formula, space group, case, functional, real part of the complex refractive index at 589 nm with excitonic effects, experiment
Cd2Zr3O8, C2/m, -, HSE06+BSE, 2.178, -
BaSrLa₄Cd₂O₁₀, #97, -, HSE06+BSE, 2.172, -
alpha-gallium oxide, #167, under biaxial strain of +3% in the (101̄0) plane, HSE06+BSE, 2.080, "Ga2O3 (R-3c): refractive index 2.01 (film, 269 nm, at 633 nm, spectroscopic ellipsometry)"
hafnium germanate (HfGeO₄), #141, -, HSE06+BSE, 2.058, -
aluminum monoselenide (AlSe), #166, -, G0W0+BSE, 2.600, -
Al₂B₃N₅, #160, under biaxial strain of -0.75% in the (0001) plane, HSE06+BSE, 2.142, -
2H-silicon carbide, -, under biaxial strain of +2.4% in the (112̄0) plane, HSE06+BSE, 2.745, "unstrained SiC (2H, P63mc): refractive index 2.6686 (at 500 nm)"
ZnAl2SiO6, R3, -, G0W0+BSE, 1.804, -
aluminum nitride (AlN), #136, -, HSE06+BSE, 2.239, "AlN (wurtzite, P63mc): refractive index 2.15 (300 K, infrared)"
Na₂AlGaS₄, #82, -, G0W0+BSE, 2.212, -
Mg₂HfO₄, #227, -, HSE06+BSE, 1.935, -
AlGaSb2O8, P2, +0.5% biaxial strain in the (001) plane, HSE06+BSE, 2.040, -
Sr₂ScO₃Cl, #129, uniaxial strain ε = -1.5% along [110], HSE06+BSE, 2.023, -
Mg₂AsH, #166, fixed Mg₂PH cell, HSE06+BSE, 2.790, -
ScAlN₂, #8, fixed ScGaN₂ cell, HSE06+BSE, 2.452, -
GaAl₂N₃, #186, under biaxial strain of +0.5% in the (0001) plane, HSE06+BSE, 2.273, "GaAl2N3 (alloy, P63mc): refractive index 2.176 (film, in the basal plane, prism coupling at 632.8 nm)"
Sc₂InN₃, #164, at 2 GPa, G0W0+BSE, 3.121, -
KRbAl2Te4, P2/m, -, G0W0+BSE, 2.343, -
YLuO3, R32, on the lattice of YScO3, HSE06+BSE, 2.070, -
SrCaCl4, P4/nmm, 2 + 2 superlattice, HSE06+BSE, 1.885, -
A-type yttrium oxide, -, uniaxial strain ε = +1.5% along [11̄00], HSE06+BSE, 2.171, unstrained Y2O3 (Ia-3): refractive index 1.92 (at 589 nm)
MgZn₃S₂Se₂, #6, -, HSE06+BSE, 2.612, -
AlB₃N₄, #215, -, HSE06+BSE, 2.196, -
Mg₂AlGa₃O₈, #166, -, HSE06+BSE, 1.866, -